Computed values

| Formula | Symmetry | System | measured | Functional | Remark | Result |
|---|---|---|---|---|---|---|
| zinc telluride | - | - | volume = 28.08 Å³/atom (diffraction) | GGA-PBE | - | volume per atom 29.5 Å³ per atom |
| VTaSe4 | #187 | ferromagnetic configuration | - | PBE+D3(BJ) | - | electronic density of states near the Fermi level (within about 0.4 eV) 0.533 states/eV per atom; DOS spin polarization near EF -12.43 %; largest atomic spin magnetic moment 0.926 μB |
| Sn4Hf3GeN8 | #6 | - | - | LDA | - | CBM effective mass 0.45 m_e |
| LuRbTe2 | #140 | - | - | mBJ | - | CBM effective mass 0.91 m_e |
| sodium carbide | #142 | - | - | HSE06@PBE | - | computed smallest direct gap 4.722 eV |
| CuSnF6 | #148 | - | - | revPBE | - | net magnetic moment μ 0.12 Bohr magnetons per atom |
| magnesium metasilicate ilmenite | - | - | MgSiO3 (enstatite, Pbca): band gap = 8.8 eV (300 K, normal-incidence specular reflectance) | mBJ | - | computed E_gap 7.59 eV |
| InGaMgO4 | #160 | -1.5% biaxial strain parallel to (0001) | - | GGA-PBE | - | computed smallest direct gap 2.378 eV |
| HfZrN2 | P4/mmm | - | - | r²SCAN | - | formation energy from the elements -1.98 eV/atom |
| Na14MnCoO9 | #143 | - | - | PBE+U | - | largest atomic spin magnetic moment 4.510 μB |
| iron phosphorus trisulfide | #12 | +0.75% biaxial strain parallel to (001) | unstrained FePS3 (monoclinic layered, C2/m): ordered moment = 4.52 μB (single crystal, for Fe, 2 K, single-crystal neutron diffraction) | HSEsol | - | largest atomic spin magnetic moment 3.561 μB |
| In4P2AsSb | P-42m | - | - | HSE06 | - | computed smallest direct gap 0.157 eV |
| YPt2SnP | #129 | - | - | GGA-PBE | - | electronic density of states near the Fermi level (within about 0.2 eV) 0.443 states/eV per atom |
| Na2H8AsPO10 | #6 | at p = 3 GPa | - | HSE06@PBE | - | computed smallest direct gap 6.646 eV |
| ScInN2 | #166 | - | - | GGA-PBE | - | CBM effective mass 0.71 m_e |
| Ta6SnGe | #200 | - | - | PET-OMat-S (machine-learned potential) | - | wavenumber of the lowest-lying optical phonon at the Brillouin zone centre (negative if imaginary) 66.94 1/cm |
| Ge2SnTiO6 | #123 | - | - | SevenNet-0 (machine-learned potential) | - | volume per atom 12.5 Å³ per atom |
| quartz-type germania | - | - | band gap = 6.6 eV (hexagonal, quartz type) | HSE06 | - | computed smallest direct gap 5.397 eV |
| Cd2InFeO5 | P63/mmc | - | - | r²SCAN | - | net magnetic moment μ 0.55 Bohr magnetons per atom |
| Sc2Nb2AuCu | Cm | +0.75% biaxial strain in the (001) plane | - | GGA-PBEsol | - | lattice parameter a 11.22 Å; b 3.031 Å; lattice parameter c 6.472 Å; volumetric mass density 8.327 g cm⁻³; average nearest-neighbor distance ⟨dNN⟩ 2.719 Å; shortest center-to-vertex distance in the Au coordination polyhedron 2.774 Å |
| Zn2SnGeO6 | #146 | +2% equibiaxial strain in (0001), other strain components zero | - | GGA-PBE | - | mean in-plane stress σ∥ (positive = tensile) 7.510 GPa |
| MgZnS2 | P4/mmm | - | - | GGA-PBE | - | C44 51.96 GPa; Poisson's ratio (Hill) 0.248; polycrystalline longitudinal elastic wave velocity vl 6.232 km s⁻¹; polycrystalline shear wave velocity 3.608 km s⁻¹; Debye characteristic temperature from elastic data 461.3 K |
| ScGaN2 | #123 | - | - | GGA-PBEsol | - | formation energy from the elements -1.04 eV/atom |
| Nb5C2N3 | R-3m | -1.2% biaxial strain in the (0001) plane | - | GGA-PBEsol | - | volume per atom 10.6 Å³ per atom |
| In2GaSb2Bi | #44 | -4.5% uniaxial deformation along [001] | - | GGA-PBEsol | doubtful | strain energy 7.178 meV atom⁻¹ |
| gamma-silicon nitride | #227 | - | formation enthalpy = -776 kJ/mol (powder, oxide melt drop solution calorimetry) | r²SCAN | doubtful: it includes the strain energy of another functional's geometry | formation energy from the elements -1.16 eV/atom |
| CdSn5S6 | #6 | +1.5% biaxial strain parallel to (010) | - | r2SCAN+rVV10 | - | largest S–ligand distance in the first coordination shell 3.327 Å; strain perpendicular to the (010) plane -0.736 % |
| Cd3Zn3SeTe5 | #8 | - | - | PET-OMat-S (machine-learned potential) | - | wavenumber of the lowest-lying optical phonon at the Brillouin zone centre (negative if imaginary) 27.34 1/cm |
| Ir2Cu | #140 | - | - | GGA-PBEsol | - | formation energy from the elements 0.45 eV/atom |
| Al5P2As2Sb | #44 | - | - | GGA-PBEsol | - | polycrystalline shear wave velocity 3.381 km s⁻¹; Debye characteristic temperature from elastic data 394.3 K |
| Al2PAs | #160 | +0.75% biaxial strain parallel to (11-20) | - | GGA-PBEsol | - | computed E_gap 1.19 eV |
| SrMg2FeH8 | P-3m1 | - | - | HSE03 | - | computed smallest direct gap 3.663 eV |